formula, space group, system, functional, remark, maximum zone-center phonon frequency (no LO-TO splitting) [1/cm], experiment
WMo₃S₈, "P6̄m2, No. 187", shear strain of +1.12% between the [11̄00] and [0001] directions, rVV10, without LO-TO splitting, 446, -
isoferroplatinum (FePt₃), -, +1.5% axial strain in the [110] direction, MACE-MPA-0 (machine-learned potential), not the ground state; without LO-TO splitting, 183, -
Ag₂Bi₂O₂SSe, "P4mm, No. 99", -, r2SCAN+rVV10, without LO-TO splitting, 433, -
CaMg₂Se₃, "P3̄m1, No. 164", -, MACE-MPA-0+D3(BJ) (machine-learned potential), without LO-TO splitting, 320, -
RaCu₂Cl₆, "Immm, No. 71", -, DFT-PBEsol, without LO-TO splitting, 370, -
FrScO₂, "P6₃/mmc, No. 194", -, PET-MAD-S 1.6 (machine-learned potential), without LO-TO splitting, 511, -
marcasite iron disulphide, -, -, PET-OMAD-S (machine-learned potential), without LO-TO splitting, 458, highest zone-centre phonon = 455 cm⁻¹ (Raman scattering)
LaAuSb₂, "P4/nmm, No. 129", -, DFT-r2SCAN, without LO-TO splitting, 151, -
Ag₂ZnGeTe₄, "I4̄2m, No. 121", -, DFT-r2SCAN, without LO-TO splitting, 221, -
Li₄HF₃, "Pm3̄m, No. 221", shear strain of +0.75% between the [110] and [001] directions, r2SCAN+D4, without LO-TO splitting, 988, -
Mo2SiGe, P2/m, -, DFT-HSE06, without LO-TO splitting, 388, -
Fr₃CsBr₄F₄, "Amm2, No. 38", -, DFT-PBEsol, without LO-TO splitting, 278, -